When Sr5Cr3O12Cl (P63) is calculated with r²SCAN+U, the volume is 15.5 Å³/atom. When it is measured, the volume is 15.49 Å³/atom (diffraction).
We ran DFT (r2SCAN) on tetragonal Ir2MoTi3 (P4/mmm, no. 123) and found that its permittivity at 633 nm (ε1) is -4.2 and its permittivity at 633 nm (ε2) is 32.
We ran DFT (r2SCAN) on tetragonal Pt2CoFe (P4/mmm, no. 123) and found that its nearest neighbours (Co–Pt) is 2.67 Å and its nearest neighbours (Fe–Pt) is 2.67 Å.
We ran DFT (r2SCAN) on monoclinic ZnCu4Rh (C2/m, no. 12) and found that its resistivity times mean free path along worst axis is 14.1 ×10⁻¹⁶ Ω m².